Na2ScNpS4 [P2/m] | r2SCAN | total magnetic moment per atom: 0.50 μB/atom
BaCuVS3 [Cmcm] | r2SCAN | ⟨q_Bader⟩(Ba): 1.47 e | ⟨q_Bader⟩(Cu): 0.50 e | ⟨q_Bader⟩(V): 1.52 e | ⟨q_Bader⟩(S): -1.16 e
Ba2BiCu4O8 [Cmmm] | r2SCAN+U | plasma frequency: 2.12 eV | root mean square (RMS) electron velocity on the Fermi surface: 3.85 ×10⁵ m/s | interconnect figure of merit ρλ: 49.5 ×10⁻¹⁶ Ω m² | lowest plasma frequency ωp: 0.19 eV | maximum plasma frequency: 3.65 eV | resistivity × MFP along the best axis: 17.3 ×10⁻¹⁶ Ω m²
Rb3PaSe8 [I-42m] | r2SCAN+rVV10 | ⟨q_Bader⟩(Rb): 0.83 e | ⟨q_Bader⟩(Pa): 2.12 e | ⟨q_Bader⟩(Se): -0.58 e
RbAgPu2S4 [Cmcm] | r2SCAN+rVV10 | unsigned on-site spin magnetic moment (Pu, w/ SOC): 4.57 μ_B | total spin magnetization with SOC: 9.72 μB per formula unit
Hf2V3Mo [R-3m] | r2SCAN | unscreened Drude plasma energy: 3.44 eV | minimum principal-axis bare plasma energy ħω_p,min: 3.24 eV | energy of the lowest-lying plasmon: 19.47 eV | solar energy absorption of an opaque layer: 37 % | luminous transmittance of a 10 nm thick film: 11 % | hyperbolic spectral bandwidth Δ(ħω): 0.00 eV
Yb2BeSi3 [Fmmm] | r2SCAN | plasma frequency: 3.39 eV | root mean square (RMS) electron velocity on the Fermi surface: 3.90 ×10⁵ m/s | interconnect figure of merit ρλ: 17.6 ×10⁻¹⁶ Ω m² | lowest plasma frequency ωp: 2.96 eV | maximum plasma frequency: 3.69 eV | resistivity × MFP along the best axis: 14.9 ×10⁻¹⁶ Ω m²
Tl3YbCl6 [P21/c] | r2SCAN+rVV10 | chlorine 3p occupation number per atom: 5.4 | Cl 3p-band center vs. VBM (occupied states): -1.83 eV
RhAu2Ga8 [C2/m] | r2SCAN | intensity reflection coefficient at 450 nm: 68 % | intensity reflection coefficient at 550 nm: 72 % | intensity reflection coefficient at 633 nm: 73 % | intensity reflection coefficient at 650 nm: 73 %
CaCu2F9 [P321] | r2SCAN | total magnetic moment per atom: 0.00 μB/atom
RbCuMn2Cl7 [I-4m2] | r2SCAN+U | local magnetic moment on Cu: -0.52 μ_B | local magnetic moment on Mn: 4.42 μ_B
C10H19NO6 [P1] | r2SCAN+rVV10 | G: 8.9 GPa | modulus of elasticity: 23.0 GPa | ν: 0.29 | crystallographic density Dx: 1.54 g/cm³ | bulk modulus −V(∂P/∂V): 16.2 GPa | universal anisotropy factor AU: 2.5
CdInPSe [R3m] | GW (G0W0@r2SCAN) | calculated lowest direct bandgap: 1.48 eV | QP weight at the VBM: 0.76 | renormalisation factor Z at the conduction-band minimum: 0.78 | calculated band gap including spin-orbit coupling: 1.42 eV | calculated direct gap Eg,dir with spin-orbit coupling included: 1.42 eV
ScRu2Si [Cmcm] | r2SCAN | scandium electric field gradient (Vzz): -1.05 ×10²¹ V/m² | EFG asymmetry parameter η at the Sc site: 0.44 | abs(CQ) for Sc: 5.59 MHz | highest zero-field quadrupole resonance frequency of the Sc nuclei: 1.17 MHz | ruthenium electric field gradient (Vzz): -4.47 ×10²¹ V/m² | EFG asymmetry parameter η at the Ru site: 0.71
RbK2TbV2O8 [P-3m1] | r2SCAN | mean atomic volume: 16.8 Å³/atom; vs experimental value: volume = 17.04 Å³/atom (diffraction)
Li3PaV2S6 [C2/m] | r2SCAN | E_form: -1.61 eV atom⁻¹
Li2AgYBr6 [C2] | r2SCAN+rVV10 | effective hole mass 13° away from the [101] direction: 2.3 m0 | effective hole mass 13° away from the [10−1] direction: 5.6 m0 | m*h,b: 5.6 m0
C10H8O8Zn [C2/c] | r2SCAN+rVV10 | ratio of bulk modulus to shear modulus: 1.68 | P-wave velocity VP: 4.42 km s⁻¹ | shear-wave speed cs: 2.54 km s⁻¹ | average sound speed v_avg: 2.82 km s⁻¹ | T_Debye: 398 K | κ_min: 1.2 W m-1 K-1
LaYGeS [R3m] | r2SCAN+rVV10 | abs(CQ) for S: 3.14 MHz | highest zero-field quadrupole resonance frequency of the S nuclei: 1.57 MHz
Ba2Zn3Al [Fmmm] | r2SCAN | calculated bandgap: 0.00 eV
Sc2RhAu [P4/mmm] | r2SCAN | imaginary dielectric function ε2 (interband only) at 0.5 eV: 24 | imaginary dielectric function ε2 (interband only) at 0.75 eV: 19 | imaginary dielectric function ε2 (interband only) at 1 eV: 22 | imaginary dielectric function ε2 (interband only) at 1.25 eV: 11 | imaginary dielectric function ε2 (interband only) at 1.5 eV: 6.5 | imaginary dielectric function ε2 (interband only) at 2 eV: 7.2
C14H13CuN3OS [P-1] | r2SCAN+rVV10 | carbon 2p occupation number per atom: 2.7 | C 2p-band center vs. VBM (occupied states): -5.40 eV | oxygen 2p occupation number per atom: 4.7 | O 2p-band center vs. VBM (occupied states): -4.29 eV | sulfur 3p occupation number per atom: 4.3 | S 3p-band center vs. VBM (occupied states): -2.45 eV
Ba3CaPt2O9 [C2/c] | r2SCAN | Ba-5d N(EF) per eV per Ba atom: 0.083 | Ca-3d N(EF) per eV per Ca atom: 0.036 | Pt-5d N(EF) per eV per Pt atom: 1.25 | O-2p N(EF) per eV per O atom: 0.41
NbNiP2 [Pnma] | r2SCAN | K0: 184 GPa
BaAu2Si2 [P4/nmm] | r2SCAN | intensity reflection coefficient at 450 nm: 49 % | intensity reflection coefficient at 550 nm: 47 % | intensity reflection coefficient at 633 nm: 52 % | intensity reflection coefficient at 650 nm: 53 %
CsTh2(PO4)3 [C2/c] | r2SCAN | E_form: -3.13 eV atom⁻¹
Y6BiO12 [R-3] | r2SCAN shifted to the HSE06 gap | calculated onset–gap separation (E_onset − E_gap): 0.00 eV | threshold energy for direct absorption of 10 per micrometer: 1.70 eV | photovoltaic efficiency limit of a 0.5 μm film from direct optical transitions: 31.4 %
Cu2SnTe2 [C2/c] | r2SCAN shifted to the HSE06 gap + spin-orbit coupling | n (λ = 589 nm, E at 20° to c): 3.09 | refractive index at 589 nm for light polarized at 19° to a: 3.49 | refractive index for 589 nm light polarised parallel to the b-axis: 4.99
Hf4FeRu3 [Pmmm] | r2SCAN | density of states at the Fermi level: 0.22 per eV per atom
RbAuSe2 [P4/mbm] | r2SCAN+rVV10 shifted to the HSE06 gap | static index of refraction (electronic only): 2.69 | high-frequency dielectric constant ε∞: 7.22 | index of refraction at 589 nm: 3.33 | long-wavelength Δn: 0.783 | optical anisotropy Δn (589 nm): 1.422 | threshold energy for direct absorption of 1 per micrometer: 2.19 eV
Zr2AlGe3 [Amm2] | r2SCAN | average Bader volume per Zr atom: 14.9 Å³ | average Bader volume per Al atom: 13.4 Å³ | average Bader volume per Ge atom: 21.9 Å³
Sr4InSi [C2/c] | r2SCAN | saturation magnetization: 0.010 T | spin polarisation P(EF): -68 %